Formula & Space group & Case & Theory & Remark & Result & measured \\
\hline
Sn2Pd8As(113) surface & P4/mmm & - & LDA & - & work function 5.07 eV & - \\
Al2CTe(101) surface & I-42d & - & r²SCAN & - & ionization energy 4.67 eV & - \\
Bi2TiO5 & Cmc21 & - & r²SCAN & - & density 7.30 g/cm³; energy above competing phases 13 meV/atom; cohesive energy 4.98 eV/atom & - \\
AlPd5P(001) surface & P4/mmm & - & r²SCAN & - & surface energy 1.70 J/m2 & - \\
MgTe & F-43m & interstitial Cu & the study of a defect (r2SCAN+rVV10, against HSE06's band edges, with one trapped carrier's self-interaction removed) & - & defect's formation energy in mid-gap, under the growth that favours it 1.27 eV; interstitial's formation energy in mid-gap, from its element 1.27 eV & - \\
chalcopyrite CuInS2 & I-42d & - & HSE & - & calculated least direct gap 1.22 eV & band gap 1.5 eV (chalcopyrite, 298 K) \\
anti-K2NiF4-type Ca4Sb2O & - & - & r2SCAN+rVV10 & - & formation energy -1.88 eV/atom & - \\
Ca4SrO5 & C2/m & - & a hybrid's calculation of manganese's light (HSE06 ΔSCF on r2SCAN+U's structure, scaled to measurement) & - & energy of Mn²⁺'s emission 2.049 eV & - \\
HfSi2O6 & C2/c & - & r2SCAN+rVV10 & - & elongation of the equilibrium shape 1.19; flatness of the equilibrium shape 1.03; share of the equilibrium shape on its main form of face 43 %; mean surface energy of the equilibrium shape 1.22 J/m²; formation energy of a 5 nm particle -3.163 eV per atom; sphericity of the equilibrium shape 0.874 & - \\
AlTa3C(011) surface & Cmcm & - & r²SCAN & - & work function 4.17 eV & - \\
In28Ga3BO48 & P-1 & - & r²SCAN & - & formation energy -1.83 eV/atom & - \\
Ir2NbTi3 & Cmmm & - & r²SCAN & - & elongation of the equilibrium shape 1.03; flatness of the equilibrium shape 1.01; mean surface energy of the equilibrium shape 2.45 J/m²; formation energy of a 5 nm particle -0.442 eV per atom; sphericity of the equilibrium shape 0.95 & - \\
Mn3N & P6_322 & - & optB86b-vdW & - & formation energy -0.32 eV/atom & Mn3N (phase not stated): formation enthalpy -31.2 kcal/mol, or -0.338 eV/atom (298 K) \\
BaI2·2H2O & C2/c & - & HSE & - & calculated least direct gap 4.81 eV; calculated band gap with spin-orbit coupling 4.53 eV; density 4.13 g/cm³; energy above competing phases 6 meV/atom & density 4.205 g/cm³ \\
CsCl-type ZnZr(110) surface & - & - & r²SCAN & on (110), N next to Zr, H to Zn and Zr & energy of NH3's fragments side by side in r2SCAN -2.67 eV & - \\
Cu2Sr5O8 & I4/mmm & - & r2SCAN+U & - & net magnetic moment 0.00 μB/atom & - \\
Rh2Cd2B & Cmcm & (041) surface & r²SCAN & - & surface energy 1.10 J/m2 & - \\
cubic PuBaO3 & - & - & r²SCAN & - & largest atomic moment 3.60 μB; magnetisation 0.00 T; lead of parallel spins over the best other order -39 meV per magnetic atom & - \\
CuGe2As3 & Cc & (13-1) surface & r2SCAN+rVV10 & - & surface energy 0.85 J/m2 & - \\
GaTa2B & P6_3/mmc & - & r²SCAN & - & net magnetic moment 0.00 μB/atom & - \\
ScAuS2 & R-3m & - & r2SCAN+rVV10 & - & formation energy -1.37 eV/atom & - \\
Sr7Pb3N2 & I4/mmm & - & r²SCAN & - & bulk modulus 35 GPa & - \\
Ga2Co2Ge & P-3m1 & - & the RPA on formation and cohesion (on r2SCAN's orbitals) & from ferromagnetic hcp Co & formation energy by the RPA -0.22 eV per atom & - \\
HgZn8Fe3P8O32 & P-1 & - & r2SCANh & - & calculated band gap with spin-orbit coupling 2.23 eV; density 4.29 g/cm³; energy above competing phases 43 meV/atom & - \\
PdSr3Sb2 & Pnma & - & r²SCAN & - & shear modulus 23 GPa; Young's modulus 58 GPa & - \\
Ca7Cu16MoS16 & C2/m & (20-1) surface & r²SCAN & - & surface energy 0.36 J/m2 & - \\
Cd2Pt3Ge & R-3m & - & r²SCAN & - & density 14.23 g/cm³; energy above competing phases 23 meV/atom; cohesive energy 4.27 eV/atom; states at Fermi level 0.25 per eV per atom & - \\
Be2SnSiP4 & I-4 & - & the study of doping limits (r2SCAN, against HSE06's band edges) & - & p-type doping limit above the valence-band top -0.05 eV; n-type doping limit below the conduction-band bottom 0.00 eV & - \\
RuHfB2 & Pnma & - & r²SCAN & - & density 11.13 g/cm³; cohesive energy 7.04 eV/atom; states at Fermi level 0.178 per eV per atom & - \\
Tm2RaO4 & Cmcm & - & r²SCAN & - & volume 15.6 Å³/atom & - \\
CoMnAs(112) surface & Pnma & - & r²SCAN & - & surface energy 1.19 J/m2 & - \\
Mg2Ca3Ba2 & Cmmm & - & r2SCAN+rVV10 & - & elongation of the equilibrium shape 1; flatness of the equilibrium shape 1.536; share of the equilibrium shape on its main form of face 36 %; mean surface energy of the equilibrium shape 0.46 J/m²; formation energy of a 5 nm particle 0.146 eV per atom; sphericity of the equilibrium shape 0.89 & - \\